Computed values

We ran MS-PBEl on Ag4Cd2Si2Se7S (Pm, #6) and found that its directionally averaged hole effective mass (harmonic mean) is 0.535 m₀.
When dilithium peroxide (P-6m2, #187) (+1.5% shear strain between [0001] and [11-20]) is calculated with r2SCAN meta-GGA, the calculated E_g is 2.25 eV. When unstrained LiO (P63/mmc) is measured, the optical gap is 3.0 eV (powder, 295 K, UV/Vis diffuse reflectance).
We ran vdW-DF3-opt2 on Ru2NiAl3 (P-3m1) (+1.5% biaxial strain in the (0001) plane) and found that its cell volume per atom is 13.2 Å3/atom.
We ran r2SCAN meta-GGA on Cs2RbTlCl4 (I4/mmm, #139) and found that its heat of formation is -1.96 eV per atom.
We ran PET-OMat-S (machine-learned potential) on YTiHfIr2 (I-4m2) and found that its Hill-averaged shear modulus G_H is 31.52 GPa, its VRH Young's modulus is 87.90 GPa, its c11 is 174.1 GPa, its c12 is 119.9 GPa, its c13 is 117.2 GPa and its c33 is 193.0 GPa.
When MgNiCuZn (F-43m, #216) is calculated with r2SCAN meta-GGA, the unit-cell parameter a is 5.920 angstrom, the calculated density is 6.785 g/cm3, the ⟨d_NN⟩ is 2.563 angstrom, the shortest bond length from Zn to its first coordination sphere is 2.563 angstrom and the longest Zn bond length in the first coordination shell is 2.563 angstrom.
When NbW2S4Te2 (Cm, #8) is calculated with HISS, the D(E) averaged from about 0.2 eV below to about 0.2 eV above E_F is 0.246 states/eV per atom.
We ran r2SCAN meta-GGA on silicon(IV) sulfide (Pna21, #33) (+1.5% biaxial strain in the (001) plane) (remark: without LO-TO splitting) and found that its top zone-centre optical mode is 568 cm-1. Experimentally, unstrained SiS2 (bulk chain structure of edge-sharing tetrahedra, Ibam) has a highest zone-centre phonon of 630 cm⁻¹ (Raman).
We ran PET-OMAD-S+D3(BJ) (machine-learned potential) on MgHg2Zn3Te6 (P3m1) (-3.6% uniaxial strain along [0001]) (remark: without LO-TO splitting) and found that its top zone-centre optical mode is 292 cm-1.
We ran MACE-MPA-0 (machine-learned potential) on CoNiHg2 (P4/mmm, #123) and found that its highest zone-center phonon frequency of the computed cell is 167.3 cm-1.
When Co2NiAl3 (C2/m, #12) (-4.5% biaxial strain in the (001) plane) is calculated with HSE06 hybrid DFT, the D(E) averaged from about 0.2 eV below to about 0.2 eV above E_F is 0.232 states/eV per atom, the strain energy is 47.10 meV per atom and the direction-averaged in-plane stress σ_ip (positive for tension) is -14.99 GPa.
When ZrVBi (I4/mmm, #139) is calculated with DFT (PBEsol), the lowest zone-center optical phonon frequency (negative if imaginary) is 76.93 cm-1.
When Al3BP4 (P-4m2, #115) is calculated with r2SCAN meta-GGA, the heat of formation is -0.49 eV per atom.
When Ti2CoIr2CuGa2 (P-4m2, #115) is calculated with HISS, the calculated E_g is 0.00 eV.
When NbRu3 (I4/mmm, #139) is calculated with r2SCAN meta-GGA, the electrical resistivity at 300 K is 17.6 micro-ohm cm.
We ran DFT (PBEsol) on Pt4Hg (R-3m, #166) and found that its heat of formation is 0.05 eV per atom.
When Ti3S3Se2Te (R3) is calculated with PBEsol+DMFT, the maximum long-time d-shell magnetic moment in the paramagnetic phase is 0.040 Bohr magnetons, the largest instantaneous d-electron local moment is 1.478 Bohr magnetons and the effective mass enhancement is 1.111.
We ran MACE-MPA-0 (machine-learned potential) on RbCrF6 (R-3, #148) (-1.2% biaxial strain in the (0001) plane) (remark: doubtful) and found that its cell volume per atom is 18.9 Å3/atom.
When In2AlGaSe4 (Cm) is calculated with r2SCAN meta-GGA, the m_e* is 0.27 m₀.
We ran PET-MAD-S 1.6 (machine-learned potential) on BaCuBiSe3 (P21/m, #11) and found that its heat of formation is -1.04 eV per atom.
When ZrNbGeS6 (P3m1, #156) is calculated with rVV10 (remark: without LO-TO splitting), the top zone-centre optical mode is 363 cm-1.
When InGaS2Se (Cm, #8) (+1.5% biaxial strain in the (001) plane) is calculated with r2SCAN+SOC, the cell volume per atom is 25.7 Å3/atom.
When SrPbSn2O6 (R3, #146) is calculated with G0W0+BSE, the real part of the complex refractive index at 589 nm with excitonic effects is 2.130.
When IrCo4 (R-3m, #166) is calculated with HSE06 hybrid DFT, the cell volume per atom is 12.5 Å3/atom.
We ran DSH on SrPdBi2O6 (R3) and found that its calculated smallest direct gap is 2.834 eV.
When Y2ZnGeO6 (R3, #146) is calculated with HISS+SOC, the calculated E_g is 6.46 eV.
When TaV2W2Mo (Amm2, #38) (on the lattice of TaNb2W2Mo) is calculated with HSE06 hybrid DFT, the D(E) averaged from about 0.2 eV below to about 0.2 eV above E_F is 0.834 states/eV per atom.
When SrMoS4 (I41/a) is calculated with LDA+U (remark: doubtful), the average high-frequency dielectric constant is 8.441 and the n_avg (long-wavelength limit, mean over directions) is 2.905.
We ran r2SCAN meta-GGA on palladium diantimonide (Pnnm, #58) (+2.4% uniaxial strain along [010], other dimensions held) and found that its ⟨d_NN⟩ is 2.703 angstrom, its shortest bond length from Sb to its first coordination sphere is 2.703 angstrom and its longest Sb bond length in the first coordination shell is 2.895 angstrom.
When MgCd5S6 (Cm, #8) (-2.4% biaxial strain in the (010) plane) is calculated with WC, the strain energy is 7.436 meV per atom and the direction-averaged in-plane stress σ_ip (positive for tension) is -1.977 GPa.
When Co6Zn3Si2Ge (Cmmm, #65) (+2% biaxial strain in the (001) plane, other dimensions held) is calculated with SevenNet-0 (machine-learned potential) (remark: without LO-TO splitting), the top zone-centre optical mode is 321 cm-1.
When Cd3ZnSe3Te (Cm, #8) (+1.5% uniaxial strain along [100], other dimensions held) is calculated with DD-RSH-CAM, the calculated smallest direct gap is 1.640 eV.